Boltzmann equation in PET-MAD, on a structure that the potential relaxed and DFT didn't gives TlPb3Cu2GaGeO8 in P-1 (temperature: 300) a share of the lattice thermal conductivity that is tunnelling between modes at 300 K by the Boltzmann equation in a learned potential of 45.90 %, a share of the heat-carrying phonons' scattering that is by four-phonon collisions at 300 K by the Boltzmann equation in a learned potential of 18.2 %, a free path beyond which half of the heat is carried at 300 K by the Boltzmann equation in a learned potential of 6.4 nm, a lattice thermal conductivity along a at 300 K by the Boltzmann equation in a learned potential of 0.51 W/(m K), a lattice thermal conductivity along b at 300 K by the Boltzmann equation in a learned potential of 0.51 W/(m K) and a lattice thermal conductivity along c at 300 K by the Boltzmann equation in a learned potential of 0.39 W/(m K).
hybrid DFT (HSE06) gives hexagonal MoSe₄W in P6̄m2, No. 187 a calculated band gap of 1.47 eV. In the lab, Mo0.5W0.5Se2 (monolayer, P63/mmc) shows an optical gap of 1.65 eV (monolayer, 12 K, photoluminescence).
DFT (r2SCAN) gives rhombohedral AlInO₆Zn₃ in R3m, No. 160 a density of 5.73 g/cm³, an energy above competing phases of 33 meV/atom and a cohesive energy of 4.55 eV/atom.
DFT (r2SCAN) predicts that the (001) surface plane of Ruddlesden-Popper barium orthostannate in I4/mmm, No. 139 has an ionization energy of 3.84 eV.
DFT (r2SCAN) predicts that monoclinic N₆Zr₅ in C2/m, No. 12 has a magnetic moment of 0.00 μB per atom.
derived from HSE06, and from the Bethe-Salpeter equation (on r²SCAN's bands, from G0W0's gap), with any spin-orbit correction predicts that rhombohedral double perovskite Ba₂BiO₆Sb has a photon energy of the first bright exciton, with its try's spin-orbit shift of 3.74 eV.
r²SCAN+rVV10 gives tetragonal AsMo₂Sb₄Te₂W in I4/mmm, No. 139 a volume of 21.5 Å³ per atom.
DFT (r2SCAN) gives the (001) surface of HfGe2N4 in P4122 a surface energy of 1.51 J/m².
DFT (r2SCAN) predicts that tetragonal Al₄Co₃Pt in P4/mmm, No. 123 has a formation energy of -0.66 eV per atom.
DFT (r2SCAN) predicts that rhombohedral AcCdOP in R3̄m, No. 166 has a density of 7.35 g/cm³, an energy above competing phases of 6 meV/atom and a cohesive energy of 4.69 eV/atom.
DFT (r2SCAN) predicts that K4Mg2ZrTiSi4 in P-42m has a density of 2.29 g/cm³, an energy above competing phases of 173 meV/atom and a cohesive energy of 3.19 eV/atom.
r²SCAN+U predicts that trigonal AgLaMn₂O₉Sr₃ in P3, No. 143 has a formation energy of -2.60 eV per atom.
DFT (r2SCAN) predicts that half-Heusler GeIrTa has a magnetic moment of 0.00 μB per atom.
r²SCAN+rVV10 predicts that β-beryllium chloride has a volume of 20.6 Å³ per atom. As measured, it has a volume of 21.09 Å³/atom (diffraction).
G₀W₀@r²SCAN gives Cu2Au in Cmmm a lifetime of electrons at 2 eV by G0W0 of 14.3 fs, an inelastic mean free path of electrons at 2 eV by G0W0 of 19.2 nm, an inelastic mean free path of electrons at 5 eV by G0W0 of 3.7 nm, a lifetime of holes at 2 eV by G0W0 of 21.3 fs and an inelastic mean free path of holes at 2 eV by G0W0 of 3.6 nm.
AMSET without the carriers' screening of phonons (r²SCAN's bands fitted to HSE06's, with spin-orbit coupling) predicts that LuCuZnAsP in P3m1 (temperature: 900, bands: hse06, carriers: electrons, doping: 19) has a mobility of electrons at 900 K by AMSET of 30 cm²/(V s), a mobility of electrons at 900 K by AMSET along the second-best axis of 35 cm²/(V s), a share of polar phonons in the pure crystal's scattering of electrons at 900 K of 86 %, a rate at which polar phonons scatter electrons in the pure crystal at 900 K of 107.5 per ps, a mobility with 10¹⁹ electrons per cm³ at 900 K by AMSET of 29 cm²/(V s) and a conductivity with 10¹⁹ electrons per cm³ at 900 K by AMSET of 61 S/cm.